r2SCANh run on orthorhombic ordered Mg0.5Zn0.5S (space group Pca21, orthorhombic) finished: calculated least direct gap = 4.08 eV, density = 3.03 g/cm³, energy above competing phases = 25 meV/atom
r2SCAN+rVV10 run on orthorhombic Br2Xe (space group Pmma, orthorhombic) finished: calculated least direct gap = 1.87 eV
HSE06 run on tetragonal thallium mercury palladium selenide (Tl4HgPdSe4) (space group I-4, tetragonal) finished: calculated least direct gap = 0.55 eV
HSE06 run on ScAl(OH)2F4 (space group Imma) finished: calculated least direct gap = 7.30 eV, density = 2.15 g/cm³, energy above competing phases = 37 meV/atom
r2SCAN+rVV10 run on monoclinic CmPS3 (space group P21/m, monoclinic) finished: calculated least direct gap = 1.57 eV
r²SCAN run on Sr3SnOSe4 (space group Pnma) finished: calculated least direct gap = 1.73 eV
HSE06 run on 3R-NbS2 (space group R3m, rhombohedral) finished: calculated least direct gap = 0.70 eV
r2SCAN+U run on triclinic copper nickel oxide (Cu2NiO3) (space group P-1, triclinic) finished: calculated least direct gap = 0.55 eV
HSE06 run on DyVO4 (space group I41/amd) (remark: 4f levels left out) finished: calculated least direct gap = 4.48 eV [expt.: band gap 3.72 eV (powder, diffuse reflectance)]
r²SCAN run on monoclinic barium niobium molybdenum oxide (Ba3Nb2Mo2O12) (space group C2/c, monoclinic) finished: calculated least direct gap = 0.31 eV, calculated band gap with spin-orbit coupling = 0.29 eV
r²SCAN run on triclinic Hf2O6Si (space group P-1, triclinic) finished: calculated least direct gap = 5.14 eV
HSE06 run on monoclinic O2Zr (space group P21/c, monoclinic) finished: calculated least direct gap = 5.26 eV [expt.: smallest direct gap 5.3 eV (monoclinic, electron energy loss spectroscopy)]